Calculated properties

Titanium on the mercury site in wurtz-stannite Cu₂HgSiS₄ (1 in 4) was studied in optB88-vdW, where its calculated max. energy gap near EF equals 0.660 eV and its calculated E_gap (HOMO-LUMO) equals 0.000 eV.

Within HSE12s, stannite copper cadmium tin sulfide in I4̄2m (remark: doubtful) is found to have a calculated max. energy gap near EF of 1.284 eV. Measurements on it find a band gap of 1.45 eV.

Within HSE12, β-Ga2O3 in C2/m is found to have a calculated max. energy gap near EF of 4.803 eV and a calculated E_gap (HOMO-LUMO) of 4.803 eV. When it is measured, the band gap is 4.7 eV (β, approximate).

Antimony on the germanium site in tetragonal GeSi₄ in I4₁/a (1 in 8) was studied in GFN1-xTB (tight binding), where its calculated max. energy gap near EF equals 0.423 eV and its calculated E_gap (HOMO-LUMO) equals 0.000 eV. In experiments on Si0.8Ge0.2 (alloy, amorphous), the optical gap is 1.62 eV (film, hydrogenated (a-Si1-xGex:H), glow discharge).

A neutral mercury-on-manganese antisite in rhombohedral HgMnO₃ in R3̄ (40-atom cell) was studied in PBE0 (remark: doubtful), where its calculated max. energy gap near EF equals 1.862 eV.

Within HSE06, beryllium on the gallium site (site 8 of 8) in monoclinic Ga₂AsSb in Cm (1 in 24) is found to have a calculated max. energy gap near EF of 0.708 eV and a calculated E_gap (HOMO-LUMO) of 0.000 eV. In experiments on undoped GaAs0.5Sb0.5 (alloy, F-43m), the band gap is 0.81 eV.

Within r2SCAN+rVV10, Mg substituting for Zn (site 1 of 3) in Cd3HgZn3Te7 in R3m (1 in 9) is found to have a calculated max. energy gap near EF of 0.779 eV and a calculated E_gap (HOMO-LUMO) of 0.779 eV.

monoclinic Li₃ScB₂O₆ in P2₁/c was studied in DD-RSH-CAM, where its calculated max. energy gap near EF equals 9.364 eV and its calculated E_gap (HOMO-LUMO) equals 9.364 eV.